Computed values

Ru₂SbS in #25 / r2SCAN meta-GGA / calculated bandgap energy: 0.00 eV
MoSeTe in #156 / PBE+D3(BJ) / formation enthalpy: -0.46 eV/atom
In₃P₂Sb in #44 / DFT (PBE) (remark: without LO-TO splitting) / maximum zone-center phonon frequency (no LO-TO splitting): 301 cm-1; vs lab value: In3P2Sb (alloy, F-43m): highest zone-centre phonon = 295 cm⁻¹ (film, room-temperature Raman scattering)
Ag₃Pt in #221, +2.25% biaxial strain in the (001) plane, other dimensions held / PW91 / DOS near E_F (about ±0.2 eV): 0.281 states/eV per atom / average Fermi velocity: 8.620 10⁵ m/s / energy difference ΔE with respect to the unstrained lattice: 12.76 meV/atom / avg. in-plane stress (+ = tension): 5.035 GPa
HfZrCN in #160, -2.4% biaxial strain in the (0001) plane / MACE-MPA-0 (machine-learned potential) / energy difference ΔE with respect to the unstrained lattice: 26.31 meV/atom / avg. in-plane stress (+ = tension): -14.74 GPa
GeSb₂Te₄, atomically thin sheet, -1% uniaxial strain along a shortest lattice vector / PET-MAD-S 1.6 (machine-learned potential) / energy difference ΔE with respect to the unstrained lattice: 0.472 meV/atom / 2D uniaxial stress σ (positive in tension): -0.683 N/m
LiInF4 in R-3m, at 2.5 GPa / AM05 / volume: 11.4 A^3/atom; vs lab value: LiInF4 (Pbcn) at ambient pressure: volume = 11.54 Å³/atom (diffraction)
Co2Ni3Si10 in Immm / DFT (PBEsol) / a-axis lattice constant: 3.779 Å / b-axis lattice constant: 5.334 Å / unit-cell edge length c: 18.88 Å / density: 5.018 g/cm^3 / average distance from each atom to its closest neighbor: 2.298 Å / minimum distance from Si to its nearest neighbors: 2.283 Å
6H-SiC in P63mc, started as P63mc (form 2) / PET-OMAD-S (machine-learned potential) / energy relative to the R3m phase: -0.59 meV/atom
fluorite MgF2 in Fm-3m, -3% uniaxial strain along [110] / vdW-DF-cx / wavenumber of the lowest-lying optical phonon at the Brillouin zone centre (negative if imaginary): 256.3 cm-1
In2Al3As5 in C2, +2% biaxial strain in the (001) plane, other dimensions held / PBE+D3(BJ) / effective mass of electrons: 0.04 m₀
MnTe in #194 / DFT (PBEsol) / density: 7.170 g/cm^3 / average distance from each atom to its closest neighbor: 2.766 Å / a-axis lattice constant: 3.971 Å / ⟨d_NN⟩ (Te site, 6-fold coordination): 2.766 Å; vs lab value: a = 4.12, c = 6.69 Å (NiAs type); MnTe (hexagonal, P63/mmc): density = 6 g/cm³ (298 K)
tetradymite-type Sb₂SeTe₂ in #166, +3% biaxial strain in the (0001) plane, other dimensions held / MACE-MPA-0+D3(BJ) (machine-learned potential) / wavenumber of the lowest-lying optical phonon at the Brillouin zone centre (negative if imaginary): 49.42 cm-1
Zn₂SSe in #115, +0.75% biaxial strain in the (110) plane / GLLB-SC / calculated bandgap energy: 2.55 eV
CaLaRu₂O₆ in #225 / revPBE / volume: 12.6 A^3/atom
huntite-type LaFe₃B₄O₁₂, +0.75% biaxial strain in the (0001) plane / r2SCAN meta-GGA (remark: not the ground state; doubtful) / effective mass of electrons: 7.30 m₀
AgBSi in #194, at 2.5 GPa / DFT (PBE) / calculated bandgap energy: 0.00 eV
wurtzite GaP in P63mc / HSE06+D3(BJ) / calculated lowest direct band-gap energy E_dir: 2.105 eV; vs lab value: GaP (P63mc): band gap = 2.19 eV (nanostructure, film, 10 K, photoluminescence excitation)
InAl3O6 in R32, +2% biaxial strain in the (0001) plane / PET-OMAD-S+D3(BJ) (machine-learned potential) / volume: 9.7 A^3/atom
HfMoO₅ in #107 / DFT (PBEsol) / volume: 19.0 A^3/atom
Pb₃HfTi₂O₉ in #99 / r2SCAN meta-GGA (remark: doubtful: it relaxed to a cell whose proportions differ from the given one's by over 8%) / effective mass of electrons: 0.90 m₀
B2 MnPt in Pm-3m / DFT (PBE) / DOS near E_F (about ±0.4 eV): 0.524 states/eV per atom / largest local magnetic moment (spin contribution): 3.542 μ_B; vs lab value: MnPt (ordered): ordered moment = 4.3 μB (for Mn, neutron diffraction)
SnSiO₄ in #5, +3% biaxial strain in the (100) plane / DFT (PBE) / a-axis lattice constant: 9.018 Å / b-axis lattice constant: 5.429 Å / unit-cell edge length c: 9.453 Å / density: 3.026 g/cm^3 / average distance from each atom to its closest neighbor: 1.769 Å / minimum distance from O to its nearest neighbors: 1.625 Å
Ge4SSe2Te in Pm / DFT-LDA (remark: doubtful) / effective mass of electrons: 0.21 m₀
Ti₄Mo₄C₅ in #8 / DFT (PBE) / formation enthalpy: -0.52 eV/atom
W₂Mo₂S₅Se₃ in #156 / rev-vdW-DF2 / calculated bandgap energy: 0.41 eV
WZ InAs / PET-OMat-S+D3(BJ) (machine-learned potential) / volume: 28.6 A^3/atom; vs lab value: InAs (F-43m): volume = 27.79 Å³/atom (diffraction)
elpasolite Cs₂NaLuCl₆ / DFT (PBE) / density: 3.541 g/cm^3 / average distance from each atom to its closest neighbor: 2.867 Å / a-axis lattice constant: 10.83 Å / ⟨d_NN⟩ (Lu site, 6-fold coordination): 2.600 Å; vs lab value: a = 10.655 Å (elpasolite (cubic K2NaAlF6 type), powder X-ray diffraction)
Bi₂SSeTe, atomically thin sheet, -0.75% biaxial strain in its plane / HSE03 / calculated bandgap energy: 1.72 eV
Mg2GeSiN4 in Pc / DFT-LDA / formation enthalpy: -1.21 eV/atom
SnGePCl, sheet, +1.5% biaxial strain in its plane / HSE03 / calculated lowest direct band-gap energy E_dir: 1.625 eV
Hf₃NbO₈ in #10 / MACE-MPA-0 (machine-learned potential) / volume: 12.7 A^3/atom